At the PBEsol level, a neutral titanium-site vacancy (VTi) in titanium molybdenum nitride (TiMoN$_2$) [#194] (32-atom cell, chemical potentials of the pure elements) shows a defect formation energy of 3.86 eV.
According to optB86b-vdW, Ga substituting for Hf in Mg2GeHfO6 [R3] (1 in 4) has a net spin magnetic moment per cell of 0.999 μB and a highest spin moment of any atom of 0.086 μB.
Experiment gives GaS (2H hexagonal, P63/mmc) a band gap of 2.7 eV (few layers, 5 layers, spectroscopic imaging ellipsometry). According to HSE06@PBE, a sheet of beta-GaS (2-layer-thick film) has a computed energy band gap of 2.82 eV.
At the LDA level, a sheet of zirconium selenide (ZrSe$_3$) [#11] (2-layer-thick film) shows a workfunction of 5.50 eV.
According to SevenNet-0 (machine-learned potential), a neutral O vacancy in a sheet of SnO (36-atom cell, O-rich) (remark: doubtful) has a defect formation energy of 3.33 eV.
At the PBEsol+D3(BJ) level, a neutral selenium-site vacancy (VSe) in ordered GaSe$_{0.5}$S$_{0.5}$ [#187] (32-atom cell, chemical potentials of the pure elements) (remark: doubtful: it includes the strain energy of another functional's geometry) shows a defect formation energy of 2.94 eV.
According to PBEsol, a germanium substitutional on phosphorus (GeP) in ZrBaP$_2$O$_8$ [#164] (1 out of 6) has a net spin magnetic moment per cell of 1 μB and a highest spin moment of any atom of 0.406 μB.
At the LDA level, the (110) surface of rock-salt YN [Fm-3m] (6.9 Å film) shows an E$_{vac}$ − E$_{CBM}$ of 2.25 eV.
At the r2SCAN level, a neutral H interstitial in SrPt2 [Fd-3m] (24-atom cell, Pt-rich) shows a defect formation energy of 0.29 eV.
According to GLLB-SC, a neutral oxygen-site vacancy (VO) (site 2 of 4) in cadmium indium aluminum oxide (CdInAlO$_4$) [#160] (supercell of 28 atoms) has a computed largest spacing between adjacent energy levels near the Fermi level of 1.035 eV and a computed energy separation between the highest filled and lowest empty states of 0.376 eV.
According to TPSS, a neutral nitrogen-site vacancy (VN) (next to 2 Hf and 4 Zr) in ordered Hf$_{0.25}$Zr$_{0.75}$N [#2] (32-atom cell, chemical potentials of the pure elements) (remark: doubtful: it includes the strain energy of another functional's geometry) has a defect formation energy of 3.38 eV.
According to WC, aluminum oxide (Al$_6$O) [#166] (remark: doubtful: it includes the strain energy of another functional's geometry) has a formation energy from the elements of -0.43 eV atom⁻¹.
At the PBEsol level, Si5C3Ge2 [C2] (remark: doubtful) shows a harmonic average of the effective mass of holes over crystal directions of 0.488 m0.
At the LDA level, a neutral antimony-site vacancy (VSb) (site 2 of 3) in BiSb$_3$Se$_3$Te$_3$ [#8] (30-atom cell, chemical potentials of the pure elements) (remark: doubtful: it includes the strain energy of another functional's geometry) shows a defect formation energy of 2.67 eV.
At the PET-OMat-S (machine-learned potential) level, Ge$_2$BiSbS$_5$ [#8] shows a max. Γ phonon freq. (computed cell) of 270.8 1/cm.
According to PBEsol, the (111) surface of Cu3Pt [Pm-3m] (6.4 Å film) (remark: doubtful) has a DOS within ~0.2 eV of E$_F$ of 0.367 states/eV per atom.
According to PBE, the (010) surface of HfTiSi2 [Pmc21] (15.4 Å film) has a specific surface energy of 2.35 J/m².
At the PBEsol level, a nickel substitutional on zinc (NiZn) (site 2 of 2) in ordered Mg$_{0.4}$Zn$_{0.6}$O [#44] (1 out of 9) shows a lattice parameter along the a axis of 3.221 Å, a b lattice parameter of 16.07 Å, a c of 4.568 Å, an average distance from the dopant site to its 4 nearest neighbors of 1.966 Å and a change in average atomic volume of -0.296 %.
According to PET-MAD-S 1.6 (machine-learned potential), Zn5SeTe4 [R3m] has a K$_0$ of 49 GPa.
At the PBEsol level, the (001) surface of rock-salt PbTe [Fm-3m] (12.9 Å film) shows a mean nearest-neighbour distance of 3.049 Å, a slab thickness between the outermost nuclei of 9.716 Å and a shortest nearest-neighbor distance of 3.031 Å.
According to PBEsol, a (100)-oriented surface of Hf-Ag-Cu compound Hf$_4$AgCu [#12] (5.7 Å thick film) has a DOS within ~0.2 eV of E$_F$ of 2.395 states/eV per atom.
At the PBEsol level, a neutral germanium-site vacancy (VGe) (next to 4 Ge) in ordered Sn$_{0.25}$Ge$_{0.75}$ [#186] (Sn-rich limit, 32-atom supercell) shows a defect formation energy of 1.32 eV.
According to r2SCAN, a (11-20)-oriented surface of ZnHgSeTe [#156] (4.3 Å thick film) has a mean nearest-neighbour distance of 2.494 Å, a slab thickness between the outermost nuclei of 3.076 Å and a shortest nearest-neighbor distance of 2.377 Å.
According to PBE, a (10-10) film of Ru (around 9 angstroms thick, outermost ruthenium swapped out for cobalt) has a mean nearest-neighbour distance of 2.580 Å, a vertical height h between the lowest and highest atoms of 7.370 Å and a separation between a replacement atom and the closest atom in the rest of the thin film of 2.532 Å.